Within Stillinger-Weber (force field), Cd5Hg3SSeTe6 in P1, No. 1 is found to have a volume of 32 Å3/atom. Within PBE, Ti2TaNbO8 in C222, No. 21 is found to have a volume of 13 Å3/atom. CuIr in P4/mmm, No. 123 was studied in r2SCAN, where its volume equals 13 Å3/atom. Ti2MoWSi8 in C222, No. 21 was studied in PBEsol, where its volume equals 14 Å3/atom. Within CHGNet 0.3.0 (machine-learned potential), Nb2O5 in Pmmn, No. 59 is found to have a volume of 15 Å3/atom. In the lab, Nb2O5 (C2/c) shows a volume of 11.91 Å³/atom (diffraction). Hf2PbSi in Pmn2_1, No. 31 was studied in PBE, where its volume equals 21 Å3/atom. Within PBE+D3(BJ), Hf2TiSe3Te3 in Cm, No. 8 is found to have a volume of 25 Å3/atom. OsSnS in Pmn2_1, No. 31 was studied in PBEsol, where its volume equals 18 Å3/atom. Within MACE-MPA-0 (machine-learned potential), MgHfO3 in R-3, No. 148 is found to have a volume of 12 Å3/atom. Within LDA, ScIn3N4 in Pm-3m, No. 221 is found to have a volume of 12 Å3/atom. Within LDA, Sc3In3AlGaN8 in Cm is found to have a volume of 11 Å3/atom. Within PBEsol, beta-SbO2 is found to have a volume of 13 Å3/atom. Experiment gives it a volume of 12.66 Å³/atom (diffraction). Y2O3 in R-3c, No. 167 was studied in SevenNet-0 (machine-learned potential), where its volume equals 15 Å3/atom. When Y2O3 (Ia-3) is measured, the volume is 14.87 Å³/atom (diffraction). Within SevenNet-l3i5+D3(BJ) (machine-learned potential), LiNbO3-type MgSiO3 is found to have a volume of 8 Å3/atom. Experiment gives MgSiO3 (Pbca) a volume of 10.41 Å³/atom (diffraction). SnSiGe2 in P-4m2 was studied in PBEsol, where its volume equals 25 Å3/atom. Within SevenNet-l3i5 (machine-learned potential), SnHfGe2O8 in P2 is found to have a volume of 11 Å3/atom.